First-principles data

[r2SCAN] Bi3Rh3W5O24 (P1): formation energy from the elements = -1.78 eV/atom
[r2SCAN] Ge2ReRu4V3 (R-3m, rhombohedral): volume per atom = 13.4 Å^3/atom
[PBE] Ga2Ni4Sc (P4_2/mnm, tetragonal): volume per atom = 13.7 Å^3/atom
[HSE06] PbInF7 (P21): calculated band gap Eg = 4.06 eV
[RPBE] (001)-oriented Ag10CdSb surface (C2/m, monoclinic): adsorption energy of atomic sulfur at the GGA-RPBE level = 0.37 eV
[r2SCAN] AsCe2N2 (I4/mmm, tetragonal): total magnetic moment per atom = 0.00 μB per atom
[r²SCAN+rVV10] N2TeTh2 (I4/mmm, tetragonal): volume per atom = 21.9 Å^3/atom [observed: volume 21.81 Å³/atom (diffraction)]
[r2SCAN] CCl2La2Li (P-3m1, trigonal): total magnetic moment per atom = 0.00 μB per atom
[r²SCAN+rVV10] PdRb2Te2 (Immm, orthorhombic): calculated band gap Eg = 0.81 eV
[HSE06] half-Heusler AsIrTi (F-43m, cubic): calculated smallest direct band-gap energy Eg,dir = 1.62 eV
[optB86b-vdW] Se4TaTe (Cmc2_1, orthorhombic): formation energy from the elements = -0.38 eV/atom
[r2SCAN] ordered Ga0.4Al0.6 (P-3m1, trigonal): total magnetic moment per atom = 0.00 μB per atom
[r²SCAN+rVV10] Tl3ErBr6 (C2): formation energy from the elements = -1.40 eV/atom
[PBEsol] 2e15 cm-3 doped 2H-AlN of thickness 9 µm: ΔE vs. binaries = 0.0 meV atom⁻¹
[r2SCAN] Ca2H2O3 (P-3m1, trigonal): crystal density = 2.58 g cm⁻³, signed distance to the hull of all other phases (positive above) = 26 meV atom⁻¹, cohesive energy of the solid = 4.81 eV/atom
[r2SCAN] AcCa3Cu3Si3 (P2_1/m, monoclinic): volume per atom = 22.7 Å^3/atom
[r2SCAN] Eu2TiO4 (I4/mmm): formation energy from the elements = -3.36 eV/atom
[r²SCAN+rVV10] BiClO3Ti (C2/m, monoclinic): crystal density = 5.95 g cm⁻³, signed distance to the hull of all other phases (positive above) = 38 meV atom⁻¹, cohesive energy of the solid = 5.29 eV/atom
[r2SCAN] MgO3Se (Pnma, orthorhombic): elastic shear modulus = 61.8 GPa, elastic modulus = 152 GPa
[r2SCAN] F2O4TaV (P2_1, monoclinic): crystal density = 5.00 g cm⁻³, cohesive energy of the solid = 6.07 eV/atom
[r2SCAN] AsCoFeGe (P2_1/c, monoclinic): total magnetic moment per atom = 0.00 μB per atom
[r²SCAN+rVV10] K2O3Zr (C2/m, monoclinic): calculated band gap Eg = 4.60 eV
[HSE06] Al2PS2Tl (P-4m2, tetragonal): calculated band gap Eg = 2.27 eV
[G0W0@r²SCAN] As2O7Sn (C2/c, monoclinic): calculated G0W0 band gap = 5.81 eV
[r2SCAN] F6Rb2Th (Immm, orthorhombic): formation energy from the elements = -3.86 eV/atom
[HSE06] NaLi3I3Cl (Pm-3m): calculated band gap Eg = 5.18 eV
[the DFT code (rVV10)] cancrinite-type SiO2 at 6 bar and 480 K, 10% SF6/N2 feed gas: adsorption selectivity = 605
[HSE06] AlNa3Te3 (C2/c, monoclinic): calculated smallest direct band-gap energy Eg,dir = 3.00 eV
[PBEsol] benitoite-type BaO9Si4: calculated band gap Eg = 4.47 eV
[r²SCAN+rVV10] Cl4LiNbO (C2, monoclinic): volume per atom = 21.1 Å^3/atom
[HSE06, with the vacuum from r²SCAN+rVV10] (01-12)-oriented O4SSc4Se surface (P-3m1, trigonal): HSE06 ionization potential = 5.12 eV, electron affinity χ calculated with HSE06 = 3.01 eV
[r2SCAN] Si: silicon with 2 C and 1 O added, and 1 Si removed, structure 19d19f: net change in energy since the start = -1.50 eV